Computed values

[HSE06] YV2Ga2 [I4/mmm, No. 139]: DOS within ~0.2 eV of EF = 0.737 states/eV per atom
[PBEsol+D3(BJ)] MgCd3Se4 [P-43m, No. 215] (remark: doubtful: it includes the strain energy of another functional's geometry): formation energy per atom = -0.64 eV per atom
[PET-MAD-S 1.6 (machine-learned potential)] half-Heusler NbIrGe [F-43m]: Hill shear modulus = 78.59 GPa, Young's modulus (Voigt–Reuss–Hill average) = 203.9 GPa, C11 = 242.1 GPa, C12 = 130.0 GPa, C44 = 98.56 GPa, Poisson's ratio (Hill) = 0.297
[r²SCAN] Ru5Pt3 [Amm2]: electrical resistivity at 300 K = 23.5 uOhm cm
[GGA-PBEsol] AlRu2B2 [P4/mbm]: V/N = 10.1 Å3/atom
[SCAN+rVV10] Pt5Rh [P-62m]: V/N = 14.6 Å3/atom
[PET-OMAD-S (machine-learned potential)] Sn2Zn2Se3Te [Cm, No. 8]: formation energy per atom = -0.40 eV per atom
[GGA-PBEsol] MgPb4Se2Te3 [R3m] (remark: doubtful): mean clamped-ion dielectric constant = 8.787, directionally averaged long-wavelength refractive index = 2.964
[PET-MAD-S 1.6 (machine-learned potential)] Hf6ZrTiRh4 [I4mm, No. 107]: Hill shear modulus = 46.47 GPa, Young's modulus (Voigt–Reuss–Hill average) = 124.4 GPa, maximum zone-centre phonon frequency ω_max of the modelled cell = 227.1 cm-1, energy relative to the composition-weighted average of Hf3ZrRh2 and Hf3TiRh2 in their P4mm forms = 9.363 meV per atom, Poisson's ratio (Hill) = 0.338, longitudinal wave velocity of the polycrystalline aggregate = 3.947 km s⁻¹
[optB88-vdW] Mg2CaBN3 [P63/mmc, No. 194], -0.5% equibiaxial strain in (0001): V/N = 14.5 Å3/atom
[r²SCAN] Sr3Sc2O6 [I4/mmm]: CBM effective mass = 1.32 m0
[r²SCAN] RbK3N4F2 [Cm, No. 8]: mean K–neighbor distance (8 nearest neighbors) = 2.838 angstrom, mean Rb–neighbor distance (8 nearest neighbors) = 2.932 angstrom
[HSEsol] CaAs2 [P21/m, No. 11] (remark: doubtful: the k-points may have missed a band edge, or a crossing of bands): calculated energy band gap = 0.17 eV
[r²SCAN] Bi2SO6 [C2/c, No. 15]: lowest optical-branch frequency at the BZ center (negative for an imaginary mode) = 63.95 cm-1, mean clamped-ion dielectric constant = 4.841, directionally averaged long-wavelength refractive index = 2.200
[MACE-MPA-0+D3(BJ) (machine-learned potential)] chalcopyrite CuGaTe2, uniaxially strained by +3% along [110] (remark: without LO-TO splitting): highest Γ-point phonon frequency = 200 cm-1
[HSE06] SrTiPt2Al [I-4m2] (remark: doubtful: it includes the strain energy of another functional's geometry): formation energy per atom = -0.93 eV per atom
[r²SCAN] ZnSe [P3m1, No. 156]: V/N = 22.7 Å3/atom [measured: ZnSe (F-43m): volume = 22.55 Å³/atom (diffraction)]
[rev-vdW-DF2] SiCl4 [I-43m, No. 217] (remark: doubtful: two programs disagree under rev-vdW-DF2): V/N = 32.9 Å3/atom
[r²SCAN] Mg2LiAlSe4 [Cm]: CBM effective mass = 0.28 m0
[GGA-PBEsol] ZnZr3 [Cmcm, No. 63]: DOS within ~0.2 eV of EF = 1.307 states/eV per atom
[HSE06] NaY2AgSe4 [P2/m, No. 10], -3% [010] uniaxial strain, lateral dimensions fixed: calculated energy band gap = 2.25 eV
[r2SCAN+D3(BJ)] LuAlCl6 [C2, No. 5] (remark: doubtful): reciprocal of the direction-averaged inverse hole effective mass = 1.783 m0
[r²SCAN] KNa2POS3 [Cm, No. 8]: static dielectric constant ε0 = 7.1
[GGA-PBEsol] Au3TaTe4 [P-43m]: CBM effective mass = 0.84 m0
[GGA-PBEsol] CrNi5 [P4/mmm]: V/N = 10.5 Å3/atom
[r²SCAN] Sc2InAl2N5 [C2/m, No. 12], +1% equibiaxial strain in (001): V/N = 10.6 Å3/atom
[PET-OMat-S (machine-learned potential)] MgCd3Zn3Te7 [R3m, No. 160] (remark: without LO-TO splitting): highest Γ-point phonon frequency = 267 cm-1
[GGA-PBEsol] Y4PdZn2Al [R-3m, No. 166]: C33 = 142.4 GPa, C44 = 33.10 GPa, Poisson's ratio (Hill) = 0.299, longitudinal wave velocity of the polycrystalline aggregate = 4.514 km s⁻¹, S-wave velocity of the polycrystalline material = 2.418 km s⁻¹, elastic-constant Debye temperature TD = 288.1 K
[PET-OMat-S (machine-learned potential)] FeAsTe [P21/c], -2% uniaxial strain along [010] (remark: without LO-TO splitting): highest Γ-point phonon frequency = 322 cm-1
[GGA-PBEsol] BaMg2P2O8 [P-3, No. 147]: lowest optical-branch frequency at the BZ center (negative for an imaginary mode) = 66.03 cm-1, mean clamped-ion dielectric constant = 2.489, directionally averaged long-wavelength refractive index = 1.577, birefringence (ne − no) = 0.004
[rMS-RPBEl] V2CuAl [P4/mmm, No. 123]: DOS within ~0.2 eV of EF = 0.851 states/eV per atom, ⟨vF⟩ = 3.240 10⁵ m/s
[Stillinger-Weber (force field)] Hg2ZnSSe2 [Imm2]: incompressibility = 64 GPa